First-principles data

Sc2InGaO6 (R3), -3.6% biaxial strain in the (0001) plane, other dimensions held | GGA-PBEsol | mean in-plane stress σ∥ (positive = tensile) -19.99 GPa
orthorhombic GeSi2 (Imma), P = 3 GPa | GGA-PBEsol | atomic volume 20.2 A^3/atom
orthorhombic strontium titanate (Amm2) | GLLB-SC | calculated direct band gap 4.328 eV; vs lab value: SrTiO3 (cubic perovskite, Pm-3m): smallest direct gap 3.77 eV (single crystal, 300 K, spectroscopic ellipsometry)
Cd6SeTe5 (P3m1) | PBE0@PBE | calculated energy gap 1.91 eV
RbMgCoF6 (Imma) | PBE+U | formation energy per atom -3.00 eV atom⁻¹
tetragonal Ge5Si3Sn2 (I-4m2) | revPBE | calculated direct band gap 0.152 eV
orthorhombic barium chloride (Pnma), -3.6% equibiaxial strain in (001) | GGA-PBEsol | static dielectric constant 9.2; vs lab value: unstrained BaCl2 (Pnma): static permittivity 9.81 (298 K)
GeWO5 (I4mm) | GGA-PBEsol | conduction-band effective mass 1.10 m_0
ZrGe2SiO8 (Cmmm), +1.6% biaxial strain in the (001) plane, other dimensions held | HSE06@PBE | calculated direct band gap 3.804 eV
rhombohedral chromium(III) telluride (R-3), -0.5% equibiaxial strain in (11-20) | MACE-MPA-0 (machine-learned potential) | E_strain 0.309 meV per atom | mean in-plane stress σ∥ (positive = tensile) -0.387 GPa
ZnIn2Se4 (I-4), +2.25% biaxial strain in the (001) plane, other dimensions held | r²SCAN (remark: without LO-TO splitting) | highest Γ-point phonon frequency 203 cm^-1
monoclinic O5Rb4V2 (P2_1/c) | PBE+U | formation energy per atom -1.94 eV atom⁻¹